Compound	Space group	System	Theory	Remark	Result	measured
CuBaAs	I4$_1$md	(100) facet, 4.4 Å film	PET-OMat-S+D3(BJ) (machine-learned potential)	-	surface energy 0.87 J/m2	-
KB$_3$S$_5$	P1	-	TPSS	-	computed widest gap near the Fermi level 2.717 eV; computed gap between filled and empty levels 2.717 eV	-
La$_2$PTe	Pmmn	-	HSE03	-	volume 30.6 Å³/atom	-
Ag$_2$Pd$_5$Sc	I4/mmm	-	r2SCAN+D3(BJ)	-	formation energy -0.49 eV/atom	-
InSb-IV	Cmcm	Hf substituting for In (site 1 of 2), 1 in 12	HSE06	-	density of states within about 0.4 eV of the Fermi level 0.311 states/eV per atom	-
ordered ScHf$_{1.5}$Zr$_{1.5}$N$_4$	Fmmm	-	r²SCAN	-	computed band gap 0.00 eV	-
BiAlS$_2$	C2/m	Sn substituting for Al, 1 in 8	LDA	doubtful	substitution energy 2.43 eV	-
PtTeSe$_4$	C2/m	-	rVV10	-	lowest optical phonon at the zone centre (negative if imaginary) 63.74 cm⁻¹	-
CoTa$_2$	I4/mcm	Ge substituting for Co, 1 in 8	r²SCAN	-	substitution energy -0.57 eV	-
gamma-GaSe	-	Rh substituting for Ga (site 1 of 2), 1 in 14	r2SCAN+D3(BJ)	-	computed widest gap near the Fermi level 0.572 eV; computed gap between filled and empty levels 0.572 eV	undoped GaSe (R3m): band gap 2.0 eV
Ti$_2$Si	P$\bar{6}$2m	(10$\bar{1}$0) facet, 17.7 Å film	PBEsol	-	surface energy 2.56 J/m2	-
Cu$_2$PdSc$_8$	C2/m	-	HISS	-	density of states within about 0.4 eV of the Fermi level 0.566 states/eV per atom	-